Computed values

Within DFT-PBEsol, Ag2BiSbSe4 in Imma is found to have a heat of formation of -0.21 eV atom⁻¹.
CdSnZn₂Te₄ in I-4 was studied in DFT (LDA) (remark: doubtful: it includes the strain energy of another functional's geometry), where its heat of formation equals -0.21 eV atom⁻¹.
Ga₂Ge₂O₇ in C2/c was studied in TPSS (remark: doubtful: it includes the strain energy of another functional's geometry), where its heat of formation equals -1.70 eV atom⁻¹.
Within PET-OMat-S (machine-learned potential), CsKNa₂Te₂ in P-3m1 is found to have a heat of formation of -1.00 eV atom⁻¹.
Within MACE-MPA-0 (machine-learned potential), InGa5TeSeS4 in Cm (remark: doubtful: it includes the strain energy of another functional's geometry) is found to have a heat of formation of -0.56 eV atom⁻¹.
Bi₂Te₂Se in Cm was studied in optB86b-vdW, where its heat of formation equals -0.26 eV atom⁻¹. Experiment gives Bi2Te2Se (R-3m) a formation enthalpy of -102 kJ/mol (at 298 K, by electromotive force measurements).
anti-bixbyite zinc nitride was studied in hybrid DFT (HSE06) (remark: doubtful: it includes the strain energy of another functional's geometry), where its heat of formation equals 0.06 eV atom⁻¹. In the lab, Zn3N2 (Ia-3) shows a formation enthalpy of -22.2 kJ/mol (cubic D5_3 type, 298 K).
Within BLYP, Na₃BrI₂ in I4/mmm (remark: doubtful: it includes the strain energy of another functional's geometry) is found to have a heat of formation of -1.48 eV atom⁻¹.
MgCdZn3Te5 in Cm was studied in r2SCAN+rVV10+SOC (remark: doubtful: it includes the strain energy of another functional's geometry), where its heat of formation equals -0.60 eV atom⁻¹.
Within DFT (r2SCAN), Y₅Ge₆ in Cmmm is found to have a heat of formation of -0.88 eV atom⁻¹.
Within PET-OMat-S (machine-learned potential), BeHg₂S₃ in Cmc2₁ is found to have a heat of formation of -0.41 eV atom⁻¹.
Within SevenNet-0 (machine-learned potential), Cs₂LiCrBr₆ in P-3m1 is found to have a heat of formation of -1.52 eV atom⁻¹.
MgCd₂Zn₃S₆ in P31m was studied in MACE-MPA-0 (machine-learned potential), where its heat of formation equals -0.84 eV atom⁻¹.
Within PET-OMat-S (machine-learned potential), Nb₅WPtAl in Pmm2 is found to have a heat of formation of -0.27 eV atom⁻¹.
Within DFT (LDA), Ca₂AlBiO₆ in P2₁/c (remark: doubtful: it includes the strain energy of another functional's geometry) is found to have a heat of formation of -2.51 eV atom⁻¹.
Within hybrid DFT (HSE06), AlCu in P2₁/m (remark: doubtful: it includes the strain energy of another functional's geometry) is found to have a heat of formation of -0.17 eV atom⁻¹. Measurements on AlCu (C2/m) find a formation enthalpy of -0.212 eV/atom (298 K).